{"formula": "Cu3Mo2O9", "sg": "Pnma", "xc": "r2SCAN", "average volume per atom [Å^3/atom]": 13.9, "experiment": "volume 13.74 Å³/atom (diffraction)"}
{"formula": "Pd8Al2Ge", "sg": "C2/m, no. 12", "xc": "r2SCAN", "C_abs/V of a small sphere in water (400–700 nm) [μm²/μm³]": 21, "C_abs/V of a small sphere in water (700–1350 nm) [μm²/μm³]": 5.9}
{"formula": "CrSn4Se8", "sg": "R-3m, no. 166", "xc": "r2SCAN+rVV10", "mean net atomic charge of Cr from Bader analysis [e]": 1.19, "mean net atomic charge of Sn from Bader analysis [e]": 1.22, "mean net atomic charge of Se from Bader analysis [e]": -0.76}
{"formula": "La2WO6", "sg": "P2/c, no. 13", "xc": "r2SCAN", "elastic constant C11 [GPa]": 188, "elastic constant C12 [GPa]": 95.7, "elastic constant C13 [GPa]": 90.3, "elastic constant C22 [GPa]": 245, "elastic constant C23 [GPa]": 104, "elastic constant C33 [GPa]": 195}
{"formula": "Zr2Ti2Zn", "sg": "C2/c", "xc": "r2SCAN", "density of states at the Fermi level [per eV per atom]": 0.93}
{"formula": "Na2NdSmS4", "sg": "P2/m, no. 10", "xc": "r2SCAN", "E_f [eV atom⁻¹]": -2.10}
{"formula": "Yb2IrIn8", "sg": "P4/mmm, no. 123", "xc": "r2SCAN", "lightness (L*)": 86, "a* value": -1, "CIELAB b*": 0.00, "metric chroma C*ab": 1}
{"formula": "NiRhPt2", "sg": "P4/mmm, no. 123", "xc": "r2SCAN", "C_abs/V of a small sphere in water (400–700 nm) [μm²/μm³]": 11, "C_abs/V of a small sphere in water (700–1350 nm) [μm²/μm³]": 2.7}
{"formula": "α-SrCr2O4", "xc": "r2SCAN+U", "electron band mass [mₑ]": 2.10}
{"formula": "polar Dion–Jacobson phase CsNdNb2O7", "xc": "r2SCAN", "remark": "4f levels left out", "calculated E_gap [eV]": 3.01, "experiment": "CsNdNb2O7 (phase not stated): band gap 3.64 eV (powder)"}
{"formula": "La3Cu4Al4", "sg": "I-43m, no. 217", "xc": "r2SCAN", "bulk modulus [GPa]": 76}
{"formula": "Sr2SnSeS3", "sg": "Ama2, no. 40", "xc": "r2SCAN+rVV10", "E_f [eV atom⁻¹]": -1.60}